{"compound": "W3Ni2N", "space_group": "P4_132, No. 213", "method": "r2SCAN meta-GGA", "B_0 [GPa]": 327}
{"compound": "SrGa2O4", "space_group": "P63", "method": "r2SCAN meta-GGA", "B_0 [GPa]": 80}
{"compound": "BiSnSbO6", "space_group": "P312", "method": "r2SCAN meta-GGA", "B_0 [GPa]": 146}
{"compound": "Bi2SiSe4", "space_group": "R3m", "method": "r2SCAN+rVV10", "B_0 [GPa]": 35}
{"compound": "Cu2HgSiSe3S", "space_group": "Cm, No. 8", "method": "r2SCAN meta-GGA", "B_0 [GPa]": 69}
{"compound": "Hf3AlC", "space_group": "Cmcm, No. 63", "method": "r2SCAN meta-GGA", "B_0 [GPa]": 151}
{"compound": "CsPd2O3", "space_group": "R-3m", "method": "r2SCAN meta-GGA", "B_0 [GPa]": 68}
{"compound": "CaLaFeMoO6", "space_group": "Pc, No. 7", "method": "r2SCAN+U", "B_0 [GPa]": 179}
{"compound": "copper(I) tetracyanoborate (CuBC4N4)", "space_group": "P-43m, No. 215", "method": "r2SCAN+rVV10", "B_0 [GPa]": 71}
{"compound": "KZn(CO3)F", "space_group": "P-6c2, No. 188", "method": "r2SCAN+rVV10", "B_0 [GPa]": 66}
{"compound": "Sr2Bi2Te5", "space_group": "P-3m1, No. 164", "method": "r2SCAN meta-GGA", "B_0 [GPa]": 24}
{"compound": "Y2Ni2Hg", "space_group": "Cmmm, No. 65", "method": "r2SCAN meta-GGA", "B_0 [GPa]": 87}
{"compound": "HfS2Cl2", "space_group": "C2/m", "method": "r2SCAN+D4", "B_0 [GPa]": 25}
{"compound": "Ti3TaC", "space_group": "C2/m, No. 12", "method": "r2SCAN meta-GGA", "B_0 [GPa]": 162}
{"compound": "NiInW2O8", "space_group": "P1", "method": "r2SCAN+U", "B_0 [GPa]": 174}
{"compound": "LiBa2Sn6", "space_group": "P-3m1, No. 164", "method": "r2SCAN meta-GGA", "B_0 [GPa]": 35}
{"compound": "La3Ni3Zn", "space_group": "Cmcm, No. 63", "method": "r2SCAN meta-GGA", "B_0 [GPa]": 70}
{"compound": "Ti2CuIn", "space_group": "I4/mmm, No. 139", "method": "r2SCAN meta-GGA", "B_0 [GPa]": 117}
{"compound": "Li2BeI4", "space_group": "Pnma, No. 62", "method": "r2SCAN+rVV10", "B_0 [GPa]": 19}
{"compound": "In2CTe", "space_group": "I-42d, No. 122", "method": "r2SCAN meta-GGA", "B_0 [GPa]": 71}
{"compound": "YPd2O4", "space_group": "I4_1/a, No. 88", "method": "r2SCAN meta-GGA", "B_0 [GPa]": 175}
{"compound": "AgIn2AsSe2", "space_group": "I-4m2, No. 119", "method": "r2SCAN meta-GGA", "B_0 [GPa]": 52}
{"compound": "body-centered cubic niobium", "lab value": "bulk modulus 170 GPa (polycrystal, 293 K)", "method": "r2SCAN meta-GGA", "B_0 [GPa]": 176}
{"compound": "CdInAlSe4", "space_group": "I-4, No. 82", "method": "r2SCAN+rVV10", "B_0 [GPa]": 36}
{"compound": "NaCuO", "space_group": "I4/mmm, No. 139", "method": "r2SCAN+U", "B_0 [GPa]": 53}
{"compound": "Mg2V3O8", "space_group": "P6_3mc, No. 186", "method": "r2SCAN+U", "B_0 [GPa]": 152}
{"compound": "Ca6HfO8", "space_group": "Fm-3m, No. 225", "method": "r2SCAN+rVV10", "B_0 [GPa]": 112}
{"compound": "L21 CeCu2In", "lab value": "bulk modulus 97 GPa (295 K, powder X-ray diffraction under pressure)", "method": "r2SCAN meta-GGA", "B_0 [GPa]": 79}
{"compound": "Al5As3Se3", "space_group": "Pmm2, No. 25", "method": "r2SCAN+rVV10", "B_0 [GPa]": 55}
{"compound": "Sc5Si2Te2", "space_group": "Cmcm", "method": "r2SCAN meta-GGA", "B_0 [GPa]": 66}
{"compound": "NaH2AsO4·H2O", "space_group": "P2_12_12_1, No. 19", "method": "r2SCAN meta-GGA", "B_0 [GPa]": 32}
{"compound": "Ti3Co4Cu", "space_group": "R-3m, No. 166", "method": "r2SCAN meta-GGA", "B_0 [GPa]": 167}